{"compound": "Ti2TaAl3", "space_group": "P2/m", "method": "HSE12+SOC", "N(E) within ~0.2 eV of E_F [states/eV per atom]": 0.444}
{"compound": "WIr3", "space_group": "Pm-3m", "method": "r²SCAN", "atomic volume [Å³ per atom]": 14.5, "experiment": "WIr3 (P63/mmc): volume 14.35 Å³/atom (diffraction)"}
{"compound": "NaScCu2Cl6", "space_group": "R-3", "method": "AM05", "atomic volume [Å³ per atom]": 22.5}
{"compound": "GeSi3C3Sn", "space_group": "Cm", "method": "SevenNet-0 (machine-learned potential)", "Debye temperature (elastic) [K]": 499.8}
{"compound": "MgIr2In", "space_group": "Fm-3m", "method": "PET-OMAD-S (machine-learned potential)", "aggregate compressional wave velocity V_P [km/s]": 4.512, "aggregate shear-wave velocity V_S [km/s]": 2.421, "Debye temperature (elastic) [K]": 321.9}
{"compound": "Ag3LiS2", "space_group": "R-3m", "method": "SCAN+rVV10", "atomic volume [Å³ per atom]": 23.0}
{"compound": "Fr2CuAgTiS4", "space_group": "C222", "method": "PET-MAD-S 1.6+D3(BJ) (machine-learned potential)", "min. optical phonon freq. at Γ (imag. as negative) [cm^-1]": 23.76}
{"compound": "Ga2BN2P", "space_group": "Imm2", "method": "HSE", "calculated band gap [eV]": 2.20}
{"compound": "TiTaWRu3", "space_group": "P3m1", "method": "r2SCAN+SOC", "enthalpy of formation [eV atom⁻¹]": -0.27}
{"compound": "TiZr3Nb2N6", "space_group": "P-6m2", "method": "GGA-PBEsol", "atomic volume [Å³ per atom]": 10.9}
{"compound": "Zn2Cd2SSe2Te", "space_group": "Amm2", "method": "HSE", "enthalpy of formation [eV atom⁻¹]": -0.72}
{"compound": "Li5PS", "space_group": "P4/mmm", "method": "SOGGA", "remark": "without LO-TO splitting", "highest Γ-point phonon frequency [cm^-1]": 490}